DFT results

Within PET-MAD-S 1.6 (machine-learned potential), InB4N5 (R3m, rhombohedral) is found to have a volume per atom of 7 A^3/atom.
Within PET-OMat-S (machine-learned potential), ordered Ga0.25Sc0.75N (P4/mmm, tetragonal) is found to have a volume per atom of 11 A^3/atom.
Within DFT-LDA, GeBi2Sb2Se7 (P3m1) is found to have a volume per atom of 25 A^3/atom.
Y3AlO6 (Cm) was studied in MACE-MPA-0+D3(BJ) (machine-learned potential), where its volume per atom equals 14 A^3/atom.
Pb3CoIrO6 (R-3c) was studied in PBE+U, where its volume per atom equals 15 A^3/atom.
Within DFT (PBE), Pd3PtTi4Si8 (Pm, monoclinic) is found to have a volume per atom of 15 A^3/atom.
WTi2Ge6 (C222, orthorhombic) (-3% biaxial strain in the (001) plane) was studied in MACE-MPA-0 (machine-learned potential), where its volume per atom equals 15 A^3/atom.
Within DFT (PBE), NiCo3Fe4 (P4/mmm, tetragonal) is found to have a volume per atom of 12 A^3/atom.
VO2(B) (C2/m) was studied in DFT (PBE), where its volume per atom equals 11 A^3/atom. In experiments on VO2 (C2/m), the volume is 11.42 Å³/atom (diffraction).
Ag2LiH6 (P321, trigonal) was studied in SevenNet-0 (machine-learned potential) (remark: doubtful: it relaxed to a cell whose proportions differ from the given one's by over 8%), where its volume per atom equals 10 A^3/atom.
Within MACE-MPA-0 (machine-learned potential), Bi2TlRbO4 (C2, monoclinic) (-1% uniaxial strain along [100]) is found to have a volume per atom of 25 A^3/atom.
Within rigid-ion Morse (force field), cubic perovskite SnBaO3 is found to have a volume per atom of 14 A^3/atom. When it is measured, the volume is 13.87 Å³/atom (diffraction).
BaSi2 (P6/mmm) was studied in TPSS, where its volume per atom equals 25 A^3/atom. As measured, it has a volume of 26.87 Å³/atom (diffraction).
NbZrN2 (P-6m2, hexagonal) was studied in PET-OMat-S (machine-learned potential), where its volume per atom equals 11 A^3/atom.
CuZnBiS4 (I-4) (at 0.5 GPa) was studied in DFT (PBE), where its volume per atom equals 23 A^3/atom.
Within GFN1-xTB (tight binding), diamond (C) (-2% biaxial strain in the (001) plane) is found to have a volume per atom of 5 A^3/atom. Experimentally, unstrained C (Fd-3m) has a volume of 5.67 Å³/atom (diffraction).